Calculated properties

Q: What does r2SCAN+rVV10 give for Nb2FeCo3O9 (space group P-3, No. 147)?
A: The compression modulus is 184 GPa.

Task: estimate the DFT-r2SCAN result for Co47BeSi23B (space group Pm).
Answer: heat of formation -0.30 eV/atom

Q: What does DFT-r2SCAN give for Rh3NiO8 (space group Pmmm, No. 47)?
A: The volumetric mass density is 6.83 g/cm3, the cohesive energy (E_coh) is 4.54 eV/atom and the N(EF) is 0.32 per eV per atom.

Task: estimate the DFT-r2SCAN result for Ni2LaP2 (space group I4/mmm, No. 139).
Answer: V/N 15.4 Å³/atom
Experimentally, it has a volume of 15.47 Å³/atom (diffraction).

Task: estimate the r2SCAN+rVV10 result for the (11-20) surface of PdW18S35 (space group P3m1).
Answer: surface energy 2.25 J m-2

Q: What does DFT-PBEsol give for the (10-12) surface of Ir3Ta2Ti3O (space group P63/mcm, No. 193)?
A: The electron work function is 4.45 eV.

Q: What does DFT-r2SCAN give for Bi8Nb16Ta28Cs (space group P4/mmm, No. 123)?
A: The volumetric mass density is 11.66 g/cm3, the formation energy with respect to competing phases is 28 meV per atom, the cohesive energy (E_coh) is 6.53 eV/atom and the N(EF) is 1.02 per eV per atom.

Task: estimate the DFT-HSE06 result for SrCeGd11Cu3O24 (space group P1).
Answer: volumetric mass density 7.57 g/cm3 and formation energy with respect to competing phases 69 meV per atom

Task: estimate the DFT-r2SCAN result for Sc2Mg3N4 (space group P-3m1, No. 164).
Answer: calculated smallest direct band-gap energy Eg,dir 1.74 eV

Task: estimate the r2SCAN+rVV10 result for KSmTe2 (space group R-3m) (remark: 4f moments left out).
Answer: magnetic moment 0.00 μ_B/atom

Task: estimate the DFT-r2SCAN result for the (1 1 1) surface of NbHfBC (space group Cmcm, No. 63).
Answer: electron work function 3.86 eV

Q: What does DFT-r2SCAN give for TaCuO3 (space group Pnma, No. 62)?
A: The heat of formation is -2.22 eV/atom.

Task: estimate the DFT-r2SCAN result for V6IrSn (space group Pm-3).
Answer: volumetric mass density 9.02 g/cm3, formation energy with respect to competing phases 68 meV per atom, cohesive energy (E_coh) 5.09 eV/atom and N(EF) 0.90 per eV per atom

Q: What does r2SCANh give for NaCl-type ThGe?
A: The V/N is 28.2 Å³/atom.
Experimentally, ThGe (Fm-3m) has a volume of 27.72 Å³/atom (diffraction).

Q: What does DFT-r2SCAN give for Zn5O4F2 (space group Pmn21, No. 31)?
A: The modulus of rigidity (G) is 41 GPa and the Young's modulus E is 111 GPa.

Q: What does DFT-HSE06 give for CdCa3O4 (space group P-3m1, No. 164)?
A: The calculated band-gap energy is 2.25 eV.